When LaC2 (I4/mmm) is measured, the volume is 16.95 Å³/atom (diffraction). DFT-HSE06 gives CaC2-type LaC2 a mean atomic volume of 16.9 Å3/atom.

Measurements on Co2Al5 (P63/mmc) find a Debye temperature of 601 K (single crystal, calorimetric, relaxation calorimetry). r2SCAN+D4 gives Co2Al5 (space group P63/mmc) a sound velocity, longitudinal of 7.78 km/s, a transverse sound velocity of 4.66 km/s and a Debye temperature (ΘD) of 646 K.

optB88-vdW predicts that K2SO4 (space group Pnma) has a theoretical min. direct gap of 5.55 eV.

DD-r2SCANH with spin-orbit coupling gives In4P6S18 (space group P2_1/c) (geometry: r2SCAN-rVV10) a theoretical min. direct gap of 3.09 eV.

In the lab, VHoO4 (I41/amd) shows a volume of 12.98 Å³/atom (diffraction). optB88-vdW gives VHoO4 (space group I4_1/amd) a mean atomic volume of 13.3 Å3/atom.

As measured, MgLa (Pm-3m) has a formation enthalpy of -5.7 kcal/mol (298 K). RPBE predicts that CsCl-type MgLa has an E_f of -0.12 eV per atom.

Experiment gives BaFe12O19 (P63/mmc) a volume of 10.55 Å³/atom (diffraction). revPBE gives BaFe12O19 (space group P63/mmc) a mean atomic volume of 11.2 Å3/atom.

revTPSS gives Heusler Ni2NbGa (space group Fm-3m) an E_f of -0.39 eV per atom.

rVV10 gives Ba4Ag3Ge20 (space group Pm-3n) an E_f of -0.27 eV per atom.

Measurements on NiPr (Cmcm) find a volume of 22.06 Å³/atom (diffraction). DFT-PBEsol gives CrB-type NiPr a mean atomic volume of 21.4 Å3/atom.

Measurements on CdSe (P63mc) find an electronic permittivity of 6.35 (wurtzite). r2SCAN+rVV10 with independent particles and r2SCAN+rVV10's gap predicts that wurtzite CdSe (space group P6_3mc) (geometry: r2SCAN-rVV10) has a high-frequency dielectric constant of 6.63.

In the lab, WFeO4 (P2/c) shows a formation enthalpy of -276 kcal/mol (298 K). r2SCAN+rVV10, corrected for spin-orbit coupling gives ferberite (WFeO4) (space group P2/c) an E_f of -2.08 eV per atom.

optB88-vdW gives Re2Al (space group I4/mmm) a mean atomic volume of 14.5 Å3/atom.

Measurements on B4C (R-3m) find a formation enthalpy of -71.58 kJ/mol, or -0.1484 eV/atom (298 K). DFT-r2SCAN gives rhombohedral B4C an E_f of -0.04 eV per atom.

r2SCAN with independent particles and HSE06's gap predicts that cubic ScF3 (r²SCAN-relaxed geometry) has a high-frequency dielectric constant of 2.01.

revPBE gives VAgCs2S4 (space group Fddd) an E_f of -0.99 eV per atom.

Experimentally, LiH (Fm-3m) has a = 4.08 Å (NaCl type, 298 K). r2SCANh gives rock-salt LiH an a-axis length of 4.002 Å.

Experiment gives Na2Te (Fm-3m) a volume of 32.60 Å³/atom (diffraction). HSEsol predicts that Na2Te (space group Fm-3m) has a mean atomic volume of 31.5 Å3/atom.

In the lab, Hg3Tl2S4 (C2/c) shows a volume of 25.07 Å³/atom (293 K, diffraction). DFT-r2SCAN gives Hg3Tl2S4 (space group C2/c) a mean atomic volume of 26.9 Å3/atom.

SCAN gives dimorphite (As4S3) an E_f of -0.16 eV per atom.

Experiment gives SnCu2Tl2S4 (Ibam) a volume of 22.58 Å³/atom (175 K, diffraction). revPBE predicts that SnCu2Tl2S4 (space group Ibam) has a mean atomic volume of 24.9 Å3/atom.

Measurements on CrCl3 (R-3) find an ordered moment of 2.86 μB (single crystal, for Cr, 5.5 K, single-crystal neutron diffraction). PBE+U gives CrCl3 (space group C2/m) a spin moment per Cr atom of 2.82 Bohr magnetons.

Experimentally, TaInO4 (P2/c) has a volume of 11.98 Å³/atom (diffraction). vdW-DF-cx gives wolframite-type TaInO4 a mean atomic volume of 12.1 Å3/atom.

In experiments on Co2B (I4/mcm), the ordered moment is 0.8 μB (tetragonal CuAl2-type, for Co). revPBE gives Co2B (space group I4/mcm) a spin moment per Co atom of 1.15 Bohr magnetons.